Calculated properties

DFT-HSE06 run on Cd2SiGeP2Bi2 (C2) finished: atomic volume = 27.3 Å³ per atom
DFT-r2SCAN run on HfNbCr4 (F-43m), +3% biaxial strain in the (110) plane finished: theoretical E_g = 0.00 eV
TASK run on As2TeSeCl2 (P-1) finished: theoretical E_g = 1.30 eV
HSE06+D3(BJ) run on MgVI3Br (C2/m) finished: total magnetic moment per atom = 0.50 μB per atom
Stillinger-Weber (force field) run on Cd2Hg2ZnS5 (R3m), +1.5% biaxial strain in the (0001) plane, other dimensions held finished: strain-induced change in total energy = 5.548 meV per atom, mean in-plane stress σ_∥ (positive = tensile) = 2.420 GPa
DFT-HSE06 run on TiZn (P4/mmm) finished: DOS within ~0.2 eV of E_F = 0.728 states/eV per atom, average Fermi velocity = 3.473 10⁵ m/s
DFT-r2SCAN run on C15 TiCo2 (Fd-3m) finished: atomic volume = 11.9 Å³ per atom [expt.: volume 12.55 Å³/atom (diffraction)]
DFT-PBEsol run on HgBe3S2Se2 (Pmm2) finished: atomic volume = 17.9 Å³ per atom
DFT-HSE06 run on ScPtPdZn (I-4m2) finished: DOS within ~0.2 eV of E_F = 0.277 states/eV per atom, average Fermi velocity = 7.670 10⁵ m/s
PET-OMat-S (machine-learned potential) run on PbCdSn2Se4 (C2/m), +1.5% biaxial strain in the (010) plane finished: atomic volume = 27.9 Å³ per atom
WC run on CsYSe2 (P-3m1) finished: average electron effective mass = 0.50 m0
DFT-HSE06 run on MgCdZnO3 (P3m1) finished: theoretical E_g = 2.00 eV